First-principles data

At the hybrid DFT (HSE06) level, Ag3 F7 Ti1 in Cm shows a calculated lowest direct band-gap energy E_dir of 4.005 eV.

At the SCAN level, B2 C8 Hg1 N8 in P-3m1 (+1.5% biaxial strain in the (0001) plane) shows a calculated lowest direct band-gap energy E_dir of 5.139 eV.

According to hybrid DFT (HSE06), ordered ZnSe0.8Te0.2 in I-4m2 (+2% biaxial strain in the (100) plane) has a calculated lowest direct band-gap energy E_dir of 1.717 eV, an elastic strain energy of 6.720 meV per atom and an average in-plane stress (tensile positive) of 2.180 GPa.

At the r2SCANh level, ordered Sn0.5Si0.5O2 in Cmmm (+4.5% shear strain between [001] and [010]) shows a calculated lowest direct band-gap energy E_dir of 3.914 eV.

According to SOGGA11-X, silver tetrachloroaurate (AgAuCl4) in C2/c (-2% biaxial strain in the (001) plane) has a calculated lowest direct band-gap energy E_dir of 3.763 eV.

At the hybrid DFT (HSE06) level, zinc-blende indium monophosphide (+1.8% shear strain between [001] and [110]) shows a calculated lowest direct band-gap energy E_dir of 1.305 eV, an elastic strain energy of 1.222 meV per atom and a shear stress of 0.847 GPa. In experiments on unstrained InP (zinc blende, F-43m), the band gap is 1.34 eV (300 K).

According to DFT (r2SCAN), strontium hexafluoroplumbate(IV) (SrPbF6) in R-3 (on the lattice of BaPbF6) has a calculated lowest direct band-gap energy E_dir of 3.767 eV.

According to DFT (LDA), wurtzite gallium monoarsenide in P63mc has a calculated lowest direct band-gap energy E_dir of 0.241 eV. When GaAs (sphalerite, F-43m) is measured, the band gap is 1.43 eV (at Γ).

At the CAM-B3LYP level, MgZn5S5Se in P3m1 shows a calculated lowest direct band-gap energy E_dir of 5.582 eV.

According to DD-RSH-CAM, lutetium orthotantalate (LuTaO4) in P2/c (+1.6% uniaxial strain along [010]) has a calculated lowest direct band-gap energy E_dir of 7.439 eV.

According to DFT (LDA), Cs1 Na1 S1 in P4/nmm has a calculated lowest direct band-gap energy E_dir of 2.581 eV.

According to PBEsol+D3(BJ), chalcostibite copper antimony disulphide (-2.4% uniaxial strain along [010]) has a calculated lowest direct band-gap energy E_dir of 0.885 eV. Measurements on unstrained CuSbS2 (Pnma) find a smallest direct gap of 1.6 eV (300 K, optical absorption).

According to PBEsol+D3(BJ), Al2 Ca1 Te4 in I422 has a calculated lowest direct band-gap energy E_dir of 1.417 eV.

According to hybrid DFT (HSE06), Cd5 O1 Se4 in I-4m2 has a calculated lowest direct band-gap energy E_dir of 1.261 eV.

At the v2-sregTM level, Hg1 Pb1 Se2 Te2 Zn2 in Cm shows a calculated lowest direct band-gap energy E_dir of 1.234 eV.

At the PBE0-1/3+SOC level, Cl2 Mg3 Te2 in I213 shows a calculated lowest direct band-gap energy E_dir of 4.539 eV, a G_Hill of 9.78 GPa, a VRH-averaged elastic modulus E of 26.76 GPa, a single-crystal elastic constant C11 of 51.44 GPa, a single-crystal elastic constant C12 of 24.96 GPa and a single-crystal elastic constant C44 of 7.97 GPa.

According to GW (G₀W₀@r2SCAN), WZ aluminium arsenide has a calculated lowest direct band-gap energy E_dir of 2.801 eV. In experiments on AlAs (F-43m), the smallest direct gap is 3.02 eV (at room temperature).

At the DD-RSH-CAM level, Cu2ZnI4 in I-42m shows a calculated lowest direct band-gap energy E_dir of 4.171 eV. Measurements on Cu2ZnI4 (I-42m) find a band gap of 3.1 eV (film, optical absorption).

At the DFT (r2SCAN) level, lithium aluminum iodide (LiAlI4) in I-4 (-1.5% biaxial strain in the (100) plane) shows a calculated lowest direct band-gap energy E_dir of 4.280 eV.

According to r2SCAN+D3(BJ)-ATM, spinel zinc gallium oxide has a calculated lowest direct band-gap energy E_dir of 3.457 eV.

According to rev-vdW-DF2, F6 Pd1 Sr1 in R-3m has a calculated lowest direct band-gap energy E_dir of 1.950 eV.

At the PBE0-1/3 level, ordered Ga0.5Al0.5P0.5Sb0.5 in P-4m2 shows a calculated lowest direct band-gap energy E_dir of 2.106 eV.

According to hybrid DFT (HSE06), wurtzite magnesium telluride in P63mc has a calculated lowest direct band-gap energy E_dir of 3.302 eV. As measured, it has a band gap of 3.49 eV (β, wurtzite, direct).

At the GFN1-xTB (tight binding) level, ordered Si0.5Ge0.5 in R-3m (+1% biaxial strain in the (11-20) plane) shows a calculated lowest direct band-gap energy E_dir of 0.472 eV.